Computed values

Formula; Space group; Functional; Bulk modulus B_0 [GPa]; expt.
Rb6CaF8; Fm-3m; r²SCAN; 29; -
Se2S; P2/c; r²SCAN; 11; -
NbWC2; P-6m2; r²SCAN; 331; -
Hf6TaN7; R-3; r²SCAN; 289; -
MgBe5As2Se3; Imm2; r²SCAN+rVV10; 76; -
GeSe; Cmc21; r²SCAN+D4; 26; GeSe (Pnma): bulk modulus = 37.9 GPa
CaMn4O5; I4/m; r²SCAN+U; 149; -
SbAsTe3; Pnma; r²SCAN+rVV10; 25; -
ReRuAl; P4mm; GGA-PBEsol; 253; -
Ce3Be3Al2O12; Ia-3d; r²SCAN; 196; -
Li5MgHf18N24; P-3m1; GGA-PBEsol; 255; -
Fe6Be3Ga2Si5; P4/mmm; GGA-PBEsol; 200; -
W5SiB2; I4/mcm; r²SCAN; 323; -
KOH; Cmc21; r²SCAN+rVV10; 33; -
Ta2W3Si10; Cccm; r²SCAN; 218; -
Li3NiIr5Zn; Cm; GGA-PBEsol; 163; -
ordered Ba0.5Sr0.5ThV2O6; Pm; r²SCAN; 171; -
AuO; C2/c; r²SCAN; 76; -
Sc7ZrO4; P1; r²SCAN; 116; -
Sr4CrV3O12; Cmmm; r²SCAN+U; 184; -
MgW4O12; P1; r²SCAN+U; 108; -
ScIr3B; P63/mmc; r²SCAN; 249; -
Se5S; C2; r²SCAN+rVV10; 20; -
TeO2; P212121; r²SCAN+D4; 32; TeO2 (paratellurite, P41212): bulk modulus = 44.4 GPa (powder, isothermal, diamond anvil cell XRD)
GeSi8C9; Imm2; r²SCAN; 223; -
WB2S4; P3m1; r²SCAN+rVV10; 59; -
NiPd3O4; Pnnm; r²SCAN+U; 173; -
V2CH; R-3m; r²SCAN; 243; -
Sc4Os6AlSi; P-3m1; r²SCAN; 205; -
MgTiCl6; P-31m; r²SCAN+rVV10; 15; -
Zn3InPSe3; R3m; r²SCAN+rVV10; 67; -
CuHg2GaTe4; P-42m; r²SCAN+rVV10; 49; -